intermetallic Co3Ni2Cu2 in C2/m, #12
functional: DFT-HSE06
remark: doubtful: it includes the strain energy of another functional's geometry
formation energy: 0.0 eV per atom

AsNO in I212121, #24
functional: DFT (LDA)
volume: 15 Å³ per atom

Na4TaNb3N8 in P-4
functional: DFT-HSE06
calculated smallest direct gap: 3.428 eV
median energy of the optical transitions: 6.279 eV

ordered In0.8Al0.2P in I-4m2, #119
functional: GFN1-xTB (tight binding)
volume: 25 Å³ per atom

calcium tungsten sulfide CaWS4 in P2/c, #13
functional: DFT-HSE06
density: 4.395 g/cm³
mean distance to the nearest neighbour: 2.380 Å
lattice constant a: 6.358 Å
lattice constant b: 6.721 Å
lattice constant c: 6.390 Å
β of the conventional cell: 102.9 °

rubidium iron fluoride Rb2FeF5 in P4/mmm, #123, [001] axis strained uniaxially by +1.5%
functional: LDA+U
largest spin moment on one atom: 4.290 μB
experimental value: unstrained Rb2FeF5 (Pnma): ordered moment = 3.5 μB (for Fe, 0 K, neutron diffraction)

hafnium tin sulfide HfSn2S6, 2D sheet
functional: HSE06@PBE
ionization potential: 7.2 eV

intermetallic Mn3CoPtNi5 in Pm, #6
functional: PET-OMat-S (machine-learned potential)
volume: 12 Å³ per atom

intermetallic Cu7Ag in Fm-3m, #225
functional: DFT-HSE06
volume: 13 Å³ per atom

C4H5N3O5 in P-1, #2, under biaxial strain of -1.2% in the (001) plane
functional: HSE06+D3(BJ)
calculated band gap: 3.8 eV

Mg4MnSe4Te in I-4, #82
functional: DFT (LDA)
formation energy: -0.9 eV per atom

Y2C3N6 in C2/m, -1.2% biaxial strain in the (001) plane
functional: DFT-PBEsol
calculated band gap: 2.3 eV

intermetallic Co2Ag2Ru in I4mm, #107
functional: DFT-PBEsol
formation energy: 0.3 eV per atom

post-perovskite magnesium metagermanate in Cmcm, #63, under 2 GPa
functional: DFT-PBEsol
volume: 9 Å³ per atom
experimental value: MgGeO3 (C2/c) at ambient pressure: volume = 10.88 Å³/atom (293 K, diffraction)

Sc5CuSe6S2 in R3m, #160, under biaxial strain of -0.5% in the (0001) plane
functional: DFT-HSE06
volume: 23 Å³ per atom

magnesium lead chloride Mg2PbCl6 in P-31m, #162
functional: DFT-HSE06
volume: 25 Å³ per atom

barium magnesium lead oxide Ba6MgPbO2 in Fm-3m, #225, under biaxial strain of -1% in the (001) plane
functional: DFT-PBEsol
volume: 32 Å³ per atom

Mo2W2S5Te3 in P3m1, #156
functional: r2SCAN+rVV10
remark: doubtful: the gap is so narrow that the bands may be crossed or inverted
calculated smallest direct gap: 0.662 eV

hafnium zirconium bismuth phosphide Hf3ZrBi2P2 in P3m1, #156
functional: OFR2
calculated band gap: 0.0 eV

fcc argon
functional: HSE06+D3
volume: 43 Å³ per atom

Y3Ni4Pb4 in Immm
functional: MACE-MPA-0 (machine-learned potential)
formation energy: -0.3 eV per atom

intermetallic CsIn3 in I-4m2, #119, [001] axis strained uniaxially by -1%
functional: DFT-PBEsol
energy relative to the unstrained cell: 0.778 meV/atom
uniaxial stress, positive in tension: -0.551 GPa

PbCdSn2TeSe3 in C2, #5
functional: DFT (LDA)
remark: doubtful: it includes the strain energy of another functional's geometry
formation energy: -0.4 eV per atom

Cd3S2Se in R3m
functional: DFT-PBEsol
bulk modulus: 58 GPa